Calculated properties

Q: What does r2SCAN+rVV10 give for Rb$_{3}$AcU$_{2}$Te$_{6}$ [C2/m]?
A: The hole effective mass along a is 6.2 m_e and the b-axis hole effective mass is 6.4 m_e.

Q: What does r2SCAN+rVV10 give for CaGe$_{3}$Br$_{8}$ [R-3m]?
A: The CBM effective mass is 0.49 m_e.

Q: What does r2SCAN+rVV10 shifted to the HSE06 gap give for K$_{2}$PdTe$_{2}$ [Immm]?
A: The zero-frequency electronic refractive index is 2.65, the high-frequency dielectric constant is 7.04, the index of refraction n for 589 nm light is 3.72, the birefringence Δn at long wavelengths is 1.026, the 589 nm birefringence is 2.690 and the photon energy at which the direct absorption coefficient reaches 1 μm⁻¹ is 2.18 eV.

Task: estimate the r2SCAN+U result for CaV$_{4}$O$_{10}$ [Pmm2].
Answer: largest magnetic moment from the spin density integrated over an atomic sphere 0.69 μB and stabilization energy of the best altermagnetic state over the best competing magnetic state -5.2 meV per magnetic atom

Task: estimate the r2SCAN result for RhPtZnIn [Pmmm].
Answer: energy width ΔE of the hyperbolic window 0.00 eV and mean interband ε″ (800–2500 nm) 34

Task: estimate the r2SCAN result for DyAsSe [Pnma].
Answer: electric field gradient V$_{zz}$ at As -32.0 ×10²¹ V/m², asymmetry parameter η of the As EFG tensor 0.20, magnitude of the As quadrupole coupling constant 240 MHz, highest zero-field quadrupole resonance frequency of the As nuclei 121 MHz, electric field gradient V$_{zz}$ at Se -4.04 ×10²¹ V/m² and asymmetry parameter η of the Se EFG tensor 0.32

Q: What does GW (G0W0@r2SCAN) give for orthorhombic SiS2 [Ibam]?
A: The calculated minimum direct band gap is 5.31 eV, the Z(VBM) is 0.78 and the QP weight at the CBM is 0.81.

Q: What does r2SCAN give for epsilon-tantalum nitride [P-62m]?
A: The mean atomic volume is 11.4 A^3/atom.
In experiments on TaN (P-62m), the volume is 11.34 Å³/atom (diffraction).